Simulation summary

r²SCAN predicts that SrNiGe3 (space group I4mm) has a cell volume per atom of 19.0 Å³ per atom.

Measurements on LiO (P63/mmc) find a volume of 8.37 Å³/atom (diffraction). HSE gives lithium peroxide (LiO) (space group Pnma) a cell volume per atom of 8.1 Å³ per atom.

GGA-PBEsol predicts that Po3Se (space group Im-3m) has a cell volume per atom of 32.3 Å³ per atom.

MACE-MPA-0 (machine-learned potential) predicts that Hf3TiZr4O4 (space group P3m1) has a cell volume per atom of 15.4 Å³ per atom.

GGA-PBEsol predicts that ZrCoNi6 (space group P4/mmm) has a cell volume per atom of 11.5 Å³ per atom.

r²SCAN predicts that PrTeCl (space group P4/nmm) has a cell volume per atom of 27.7 Å³ per atom.

PBEsol+D3 predicts that In4PAsBi2 (space group Amm2) has a cell volume per atom of 31.9 Å³ per atom.

HSE predicts that CaLa2ZrO6 (space group R-3) has a cell volume per atom of 14.9 Å³ per atom.